Computed values

1. Mo3Te2O15 (Cc): r2SCAN atomic volume 12.2 A^3/atom
2. stibnite antimony(III) sulfide, non-spin-polarized: r²SCAN+rVV10 atomic volume 24.7 A^3/atom; vs experiment: Sb2S3 (Pnma): volume = 24.25 Å³/atom (diffraction)
3. KIn2F7 (Cmmm): HSE06 calculated minimum direct band gap 6.20 eV
4. cubic rubidium cadmium trifluoride: r2SCAN static dielectric constant 11.9